According to DFT (r2SCAN), Li4RuO4 (I4/m) has a transverse wave speed c_T in a polycrystalline solid of 3.144 km s⁻¹ and a Debye temperature (elastic) of 483.6 K.
At the DFT (r2SCAN) level, In2BiSb (P2_1/m) ((100) in-plane biaxial strain of +1.5%) (remark: doubtful: it relaxed to a cell whose proportions differ from the given one's by over 8%) shows an atomic volume of 30.9 Å3/atom.
At the PBEsol+DMFT level, pyrochlore Y2V2O7 (at 6 gigapascals) shows a largest screened d-shell local moment in the paramagnetic phase of 0.979 μB and a largest instantaneous d-shell magnetic moment of 1.520 μB.
According to DFT (PBEsol), Hf3Ga2 (P4/mbm) (cell parameters taken from Hf3Si2) has a second-order elastic constant C33 of 215.8 GPa, a second-order elastic constant C44 of 122.3 GPa, a VRH Poisson's ratio of 0.264, a speed of sound (longitudinal, polycrystalline) of 4.787 km s⁻¹, a transverse wave speed c_T in a polycrystalline solid of 2.712 km s⁻¹ and a Debye temperature (elastic) of 345.4 K.
According to SOGGA, AgCo4Ni3 (C2/m) has a total magnetic moment per atom of 1.08 Bohr magnetons per atom.
At the PET-MAD-S 1.6 (machine-learned potential) level, Cs2ScAgF6 (Fm-3m) shows a ΔE_f of -3.24 eV/atom.
According to hybrid DFT (HSE06), CaPdSi3 (Cmmm) has a ΔE_f of -0.51 eV/atom.
According to HSE06+D3(BJ), C13H9NSe (P2_12_12_1) (at 2 gigapascals) has an atomic volume of 9.3 Å3/atom. Experimentally, C13H9NSe (P212121) at ambient pressure has a volume of 10.91 Å³/atom (163 K, diffraction).
At the MACE-MPA-0 (machine-learned potential) level, IrIn2 (Fddd) (uniaxial [100] strain of -2.25%, laterally clamped) shows an E_strain of 5.915 meV per atom and a longitudinal stress in uniaxial tension (+) or compression (−) of -4.240 GPa.
At the SG4 level, Sc2GeO5 (C2/c) (uniaxial [010] strain of +2%, laterally clamped) (remark: doubtful) shows a m_h* (harmonic average over directions) of 2.775 m₀.
At the DFT (PBEsol) level, Ca2CuO3 (Immm) (at 20 gigapascals) shows a N(E) within ~0.2 eV of E_F of 0.108 states/eV per atom.
At the rev-vdW-DF2 level, AgNCO (Pm) shows an atomic volume of 13.7 Å3/atom.
According to hybrid DFT (HSE06), BaMgAg (P4/nmm) has a calculated bandgap energy of 0.00 eV.
At the hybrid DFT (HSE06) level, W3Au (Pm-3n) (+1.6% axial strain in the [111] direction) shows a calculated bandgap energy of 0.00 eV.
At the rev-vdW-DF2 level, Sc2CF2 (R-3m) shows a ΔE_f of -2.56 eV/atom.
At the r2SCAN+D3(BJ) level, Nb2Sn3Se10 (C2/m) shows an average distance from the Se site to the atoms in its nearest-neighbour shell of 2.671 angstrom.
At the DFT (PBEsol) level, Y2Cu2Cd (Immm) (cell parameters taken from La2Cu2Cd) shows a ⟨d_NN⟩ of 2.750 angstrom and an average distance from the Y site to its 15 nearest neighbors of 3.382 angstrom.
At the PET-OMat-S (machine-learned potential) level, Mg2Pt9Ni (P4/mmm) shows a B_0 of 191 GPa.
According to MACE-MPA-0 (machine-learned potential), NiPt (P2/m) (uniaxial [001] strain of +3%, laterally clamped) has an E_strain of 11.45 meV per atom and a longitudinal stress in uniaxial tension (+) or compression (−) of 8.635 GPa.
According to DFT (PBEsol), ordered Sn0.5Ge0.5Pb5 (P3m1) has a N(E) within ~0.4 eV of E_F of 0.287 states/eV per atom.
According to BEEF-vdW, Sc4CoRh5Sn4 (Pm) (remark: doubtful: the average over energy may be far from the value at the Fermi level itself, and can even change the other way) has a N(E) within ~0.4 eV of E_F of 0.481 states/eV per atom.
At the DFT (PBEsol) level, CdZn3SSe3 (Cm) shows an atomic volume of 22.9 Å3/atom.
According to r2SCANh, CN6O (Pnma) (at 4 GPa) has a calculated bandgap energy of 4.38 eV.
At the rVV10 level, C6H12Se2 (P-1) (remark: doubtful) shows a m_h* (harmonic average over directions) of 3.735 m₀.
At the DFT (PBEsol) level, CoPtNiGa (P4/nmm) shows a total magnetic moment per atom of 0.43 Bohr magnetons per atom.
At the hybrid DFT (HSE06) level, Ca4Mg2As2BiSb (Cm) (+1% uniaxial strain along [001]) shows a calculated smallest direct gap of 1.616 eV.
At the rev-vdW-DF2 level, Y2SSe2 (R3m) shows an atomic volume of 27.1 Å3/atom.
According to r2SCAN+SOC, ZrGa (Cmcm) has a N(E) within ~0.2 eV of E_F of 0.550 states/eV per atom and a Fermi velocity averaged over the Fermi surface of 4.450 10⁵ m/s.
According to r2SCAN+D3(BJ), C6F6 (P2_1/c) has a D_calc of 2.151 g/cc, a ⟨d_NN⟩ of 1.327 angstrom, a unit-cell parameter a of 6.384 angstrom, a lattice constant c of 13.75 angstrom, a β (conventional cell) of 115.1 deg and an average distance from the F site to the atoms in its nearest-neighbour shell of 1.327 angstrom. Measurements on C6F6 (phase not stated) find a density of 2.7 g/cm³.
At the WC level, NpSi3 (P4/mmm) ((001) in-plane biaxial strain of +2.4%) shows a total magnetic moment per atom of 0.00 Bohr magnetons per atom.
At the DFT (PBEsol) level, La3Ru2Ge3 (C2/m) shows an atomic volume of 22.5 Å3/atom.
According to MACE-MPA-0 (machine-learned potential), Ir8CuAg (P4/m) (remark: without LO-TO splitting) has a maximum zone-center phonon frequency (no LO-TO splitting) of 182 cm⁻¹.